PBE+D3 predicts that ilmenite-type NaBiO3 (+3.6% shear strain between [11-20] and [1-100]) has an effective mass of electrons of 0.35 mₑ. DFT-PBEsol gives MgZn3O4 in Pm (+1.5% biaxial strain in the (010) plane) an effective mass of electrons of 0.19 mₑ. PBE+U predicts that Mn2TiMoO7 (manganese titanium molybdenum oxide) in Cm, monoclinic has an effective mass of electrons of 2.39 mₑ. DFT-PBEsol gives Sr2ZrSnO6 (strontium zirconium tin oxide) in C2/m, monoclinic an effective mass of electrons of 0.49 mₑ. DFT (LDA) gives GaAlO3 (gallium aluminum oxide) in R32, rhombohedral an effective mass of electrons of 0.32 mₑ. DFT (LDA) gives ordered Sc0.75In0.25N in C2/m, monoclinic (-2% biaxial strain in the (001) plane) an effective mass of electrons of 0.42 mₑ. r2SCAN+rVV10 predicts that KSb2NbO6 in P4mm, tetragonal has an effective mass of electrons of 0.56 mₑ. DFT (LDA) gives low-temperature Li3AsO4 (+2.4% uniaxial strain along [001]) an effective mass of electrons of 0.60 mₑ. AM05 gives Mg2SiGeO6 in Cm an effective mass of electrons of 0.40 mₑ. r2SCAN+D3(BJ)-ATM gives HfSn3O8 (hafnium tin oxide) in C222, orthorhombic an effective mass of electrons of 0.34 mₑ. DFT-PBE gives a sheet of CdZnBr4 an effective mass of electrons of 0.35 mₑ. DFT (r2SCAN) predicts that Sn2SO5 in C2/m (on the lattice of Pb2SO5) has an effective mass of electrons of 0.59 mₑ. DFT (r2SCAN) gives PbB2SnO6 in R-3 an effective mass of electrons of 0.52 mₑ. PBE+D4 predicts that WZ InP has an effective mass of electrons of 0.05 mₑ. As measured, InP (P63mc) has an electron mass of 0.078 m_e (nanostructure, along c, magneto-photoluminescence up to 29 T). DFT (r2SCAN) predicts that SrPbZr2O6 in Pmm2 (remark: doubtful) has an effective mass of electrons of 1.19 mₑ. BLYP+U predicts that Cu4Sc3GaO8 (copper scandium gallium oxide) in P-3m1, trigonal has an effective mass of electrons of 0.58 mₑ. DFT-PBEsol predicts that cubic CsPbF3 has an effective mass of electrons of 0.40 mₑ. DFT-PBE gives YNbO4 (yttrium niobium oxide) in P-4m2, tetragonal (remark: doubtful) an effective mass of electrons of 0.64 mₑ. DFT (r2SCAN) gives cubic Cs3Sb (-1% uniaxial strain along [110]) an effective mass of electrons of 0.20 mₑ. DFT (LDA) predicts that Cs2NaYCl6 (cesium sodium yttrium chloride) in Fm-3m, cubic has an effective mass of electrons of 1.31 mₑ. PBE+D3(BJ) gives GaBP2 in P3m1 (remark: doubtful: the gap is so narrow that the bands may be inverted) an effective mass of electrons of 0.32 mₑ. AM05 gives NaLuTi2O6 (sodium lutetium titanium oxide) in Amm2, orthorhombic (at 2.5 GPa) (remark: doubtful: the k-points may have missed a band edge, or a crossing of bands) an effective mass of electrons of 1.71 mₑ. DFT (r2SCAN) gives La2O2Se in P-3m1, trigonal (remark: doubtful) an effective mass of electrons of 0.90 mₑ. DFT-PBE gives Cd3AlGaSnO8 in Cm an effective mass of electrons of 0.18 mₑ. DFT-PBEsol gives RbSrInP2 in P-4m2 an effective mass of electrons of 0.21 mₑ. revPBE gives ordered Sn0.25Si0.75O2 in P3, trigonal (on the lattice of GeSi3O8) an effective mass of electrons of 0.73 mₑ. DFT-PBEsol gives C in Ia-3 (+2.4% biaxial strain in the (110) plane) an effective mass of electrons of 0.43 mₑ. Measurements on unstrained C (diamond, Fd-3m) find an electron mass of 0.386 m_e (single crystal, conductivity, time-resolved cyclotron resonance). r2SCAN+D3(BJ) gives InGaSSe in P-6m2, hexagonal an effective mass of electrons of 0.16 mₑ. DFT-PBEsol predicts that beta-Si3N4 in P63/m, hexagonal (at 5 GPa) has an effective mass of electrons of 0.49 mₑ. When Si3N4 (amorphous) is measured, the electron mass is 0.5 m_e (film, approximate value). PBE+D3 predicts that Ca2AsCl in P3m1, trigonal (remark: doubtful) has an effective mass of electrons of 0.73 mₑ. DFT-PBE gives Li2CdZnP2 (lithium cadmium zinc phosphide) in R3m, rhombohedral (-3% uniaxial strain along [1-100]) an effective mass of electrons of 0.11 mₑ. mBJ predicts that MgCdZn2O4 (magnesium cadmium zinc oxide) in Pm, monoclinic has an effective mass of electrons of 0.45 mₑ.